DFT results

1. alpha-sodium manganese dioxide: r²SCAN+U volume per atom 10.8 Å³/atom [experiment: volume = 10.70 Å³/atom (diffraction)]
2. Li2Mg4GeAs2 (space group Imm2, No. 44): r²SCAN calculated density 3.03 g/cc, formation energy ΔE_cp relative to the most competing phases 22 meV/atom, cohesive energy of the solid 2.87 eV atom⁻¹
3. P2S8 (space group C222_1, No. 20): r²SCAN+D4 net spin moment 0.00 μB/atom
4. MgCrF6 (space group R-3, No. 148): HSE theoretical band-gap energy 3.12 eV
5. Li2FeF6 (space group P42/mnm): r²SCAN+U calculated density 3.25 g/cc, formation energy ΔE_cp relative to the most competing phases -4 meV/atom
6. Li2MgW2O8 (space group P-1, No. 2): r²SCAN net spin moment 0.00 μB/atom
7. LiNb2Ir2Al2 (space group P-4m2, No. 115): r²SCAN net spin moment 0.00 μB/atom
8. BCN (space group R3m): GGA-PBE volume per atom 12.2 Å³/atom
9. zirconium silicon telluride (ZrSiTe) (space group P4/nmm, No. 129): r²SCAN+rVV10 calculated density 6.12 g/cc, formation energy ΔE_cp relative to the most competing phases -46 meV/atom, cohesive energy of the solid 5.35 eV atom⁻¹, density of states at the Fermi level 0.21 per eV per atom [experiment: density = 6.309 g/cm³ (tetragonal, X-ray density from lattice parameters)]
10. IrPS (space group P2_13, No. 198): r²SCAN+rVV10 net spin moment 0.00 μB/atom
11. SrCaTiO4 (space group Ama2, No. 40): r²SCAN calculated density 3.80 g/cc, formation energy ΔE_cp relative to the most competing phases 63 meV/atom, cohesive energy of the solid 6.17 eV atom⁻¹
12. TlAl2ClF6 (space group P4bm, No. 100): r²SCAN volume per atom 14.3 Å³/atom
13. sodium molybdate (Na2MoO4) (space group Fd-3m, No. 227): r²SCAN volume per atom 13.3 Å³/atom [experiment: volume = 13.50 Å³/atom (298 K, diffraction)]
14. YMnGa (space group P-62m): GGA-PBE net spin moment 0.00 μB/atom
15. lithium orthoniobate (Li3NbO4) (space group P2/c, No. 13), compare: structure: GGA-PBEsol GGA-PBEsol bandgap E_g 3.94 eV
16. Co2FeSb3O12 (space group I4_1md, No. 109): a study of an altermagnet's splitting in HSE06 (with r²SCAN+U's k-mesh correction) (remark: from a coarse k-mesh) HSE06-calculated average altermagnetic (AM) splitting of opposite-spin bands 0.117 eV